DFT results

Calculations on C2F6 in C2/m with HSE06 hybrid DFT yield a calculated bandgap energy of 11.16 eV.
Calculations on CrAg8Sb7S8 in No. 1 with HSE06 hybrid DFT yield a calculated bandgap energy of 0.09 eV.
With DD-r2SCANH with spin-orbit coupling, we obtain for stannite SnBeCu2S4 a calculated bandgap energy of 1.05 eV.
With r2SCAN+U, we obtain for TiNi12Ca7O32 in No. 8 a calculated bandgap energy of 1.08 eV.
With HSE06 hybrid DFT, we obtain for ScAsO4 in No. 13 (non-spin-polarized) a calculated bandgap energy of 4.67 eV.
Calculations on AlCdCuTe3 in No. 20 with HSE06 hybrid DFT yield a calculated bandgap energy of 1.89 eV.
Calculations on GaAgTeSe in No. 24 with DD-r2SCANH with spin-orbit coupling yield a calculated bandgap energy of 1.29 eV.
With r2SCAN+rVV10, we obtain for CdCu2SiSe2S2 in No. 5 a calculated bandgap energy of 1.09 eV.
Calculations on Nb7TiSi8O32 in No. 121 with HSE06 hybrid DFT yield a calculated bandgap energy of 0.00 eV.
With r2SCAN meta-GGA, we obtain for Al2CoMn in No. 225 (non-spin-polarized) a calculated bandgap energy of 0.00 eV.
With r2SCANh, we obtain for Sn2CdAs2 in No. 166 a calculated bandgap energy of 0.00 eV.
Calculations on Zr15CrO32 in No. 1 with r2SCAN0 yield a calculated bandgap energy of 4.05 eV.
Calculations on Ag2ZrF7 in C2/c with r2SCAN+rVV10 yield a calculated bandgap energy of 0.33 eV.
Calculations on CoMn3Si4 in No. 146 with DFT (PBEsol) yield a calculated bandgap energy of 0.00 eV.
Calculations on Ag3PS4 in No. 31 with HSE06 hybrid DFT yield a calculated bandgap energy of 2.24 eV. Measurements on Ag3PS4 (Pmn21) find an optical gap of 2.43 eV (at room temperature, by diffuse reflectance).
With HSE06 hybrid DFT, we obtain for wurtz-stannite CdAg2GeS4 a calculated bandgap energy of 1.78 eV. Experimentally, CdAg2GeS4 (Pna21) has an optical gap of 2.32 eV (at an unstated temperature, by diffuse reflectance spectroscopy).